At the TASK level, 2H-chromium disulfide shows a theoretical smallest direct gap of 1.125 eV.
According to HSE06 hybrid DFT, monoclinic Sc3K3Se2STe3 in Cm, #8 has a theoretical smallest direct gap of 2.372 eV.
At the r2SCAN meta-GGA level, rhombohedral cesium azide in R-3m, #166 shows a theoretical smallest direct gap of 4.589 eV.
According to DFT-LDA, RbMg4P2Bi in P4/mmm has a theoretical smallest direct gap of 0.662 eV.
At the GW (G0W0 from r2SCAN) level, monoclinic Cd2MgSeTe2 in Cm, #8 (at 4 GPa) shows a theoretical smallest direct gap of 2.468 eV.
According to rSCAN, monoclinic HfO2 in P21/c (at 2 GPa) has a theoretical smallest direct gap of 4.636 eV. Experiment gives HfO2 (monoclinic, P21/c) at ambient pressure a smallest direct gap of 5.61 eV (powder, 300 K, diffuse reflectance).
According to HSE06+D3(BJ), orthorhombic phosphorus trifluoride in Ama2, #40 (at 1 GPa) has a theoretical smallest direct gap of 7.421 eV.
According to r2SCAN meta-GGA, monoclinic cobalt(III) bromide in C2/m, #12 has a theoretical smallest direct gap of 1.405 eV.
According to DD-r2SCANH, hexagonal ordered In0.25Al0.75Se in P6_3mc, #186 (at 1.5 GPa) has a theoretical smallest direct gap of 2.901 eV.
At the HSE06+D3(BJ) level, rhombohedral Bi2Se3 in R-3m (-4.5% uniaxial strain along [0001]) shows a theoretical smallest direct gap of 0.360 eV. In experiments on unstrained Bi2Se3 (R-3m), the band gap is 0.3 eV (298 K).
At the HSE06+D3(BJ) level, trigonal ordered Ti0.25Zr0.75S0.25Se1.75 in P3m1, #156 shows a theoretical smallest direct gap of 0.711 eV.
At the HSE06+D3(BJ) level, monoclinic Au4H4SeS3 in Cm, #8 (-2.4% biaxial strain in the (100) plane) shows a theoretical smallest direct gap of 2.078 eV.
At the DD-r2SCANH level, tetragonal zirconium germanate in I4_1/a, #88 (+4.5% biaxial strain in the (001) plane, other dimensions held) shows a theoretical smallest direct gap of 5.913 eV.
According to r2SCAN meta-GGA, monoclinic NbBiBa2O6 in C2/m, #12 (+1.6% uniaxial strain along [001], other dimensions held) has a theoretical smallest direct gap of 2.399 eV. As measured, NbBiBa2O6 (double perovskite, R-3) has a smallest direct gap of 3.24 eV (film, UV-vis transmission and reflection).
According to HSE06 hybrid DFT, 4H-zinc sulfide (+1.2% uniaxial strain along [11-20]) has a theoretical smallest direct gap of 3.386 eV. In experiments on unstrained ZnS (4H, P63mc), the band gap is 3.85 eV.
According to B1WC, 3R-molybdenum disulfide in R3m, #160 (-2.4% biaxial strain in the (0001) plane, other dimensions held) has a theoretical smallest direct gap of 2.805 eV.
According to GGA-PBEsol, tetragonal AlGa2Sb3 in I-4m2, #119 (+1.2% uniaxial strain along [100]) has a theoretical smallest direct gap of 0.285 eV.
According to HSE06 hybrid DFT, Al2NP in Pmn21 (on the lattice of Ga2NP) has a theoretical smallest direct gap of 1.026 eV.
According to PBE0, tetragonal W2SO5 in P4mm, #99 (+1.5% biaxial strain in the (110) plane) has a theoretical smallest direct gap of 2.584 eV.
According to r2SCAN meta-GGA, tetragonal MgBaAsBr in P4/nmm, #129 has a theoretical smallest direct gap of 1.800 eV.
According to MS2, LiTiRhPb in F-43m has a theoretical smallest direct gap of 1.482 eV.
At the HSE06 hybrid DFT level, orthorhombic ordered Cs0.5Rb0.5O in Imm2, #44 shows a theoretical smallest direct gap of 3.187 eV.
According to HSE06 hybrid DFT, tetragonal zinc orthostannate in I-42m, #121 has a theoretical smallest direct gap of 2.728 eV.
According to GW (G0W0 from HSE06), rhombohedral copper(I) nitrate in R-3c, #167 has a theoretical smallest direct gap of 2.666 eV.
At the GGA-PBEsol level, orthorhombic magnesium orthosilicate in Cmc2_1, #36 (+2.4% biaxial strain in the (001) plane) shows a theoretical smallest direct gap of 4.316 eV. Experimentally, unstrained Mg2SiO4 (forsterite, Pnma) has a band gap of 8.4 eV (single crystal).
According to rSCAN, rhombohedral ordered Sc0.5In0.5N in R-3m, #166 (+2.4% biaxial strain in the (0001) plane, other dimensions held) has a theoretical smallest direct gap of 2.493 eV.
At the GW (G0W0 from HSE06) level, triclinic Sb2SnSe5 in P1, #1 (-1.6% biaxial strain in the (001) plane) shows a theoretical smallest direct gap of 2.615 eV.
At the DD-RSH-CAM level, trigonal GaSnNaF6 in P312, #149 shows a theoretical smallest direct gap of 7.503 eV.
According to HSE06 hybrid DFT, orthorhombic AuCs2As in Cmcm, #63 (+1.5% biaxial strain in the (001) plane, other dimensions held) has a theoretical smallest direct gap of 1.617 eV.
According to AM05, rhombohedral ordered Zn0.75Hg0.25Te in R3m, #160 has a theoretical smallest direct gap of 0.324 eV.
At the SCAN0 level, delafossite CuLaO2 in R-3m, #166 (+2% uniaxial strain along [11-20]) shows a theoretical smallest direct gap of 4.806 eV, an energy relative to the unstrained cell of 2.598 meV/atom and a uniaxial stress, positive in tension of 2.657 GPa.
At the PBEsol+D3 level, tetragonal AlGa2BAs4 in I-42m, #121 (on the lattice of Ga2AlBP4) shows a theoretical smallest direct gap of 0.918 eV.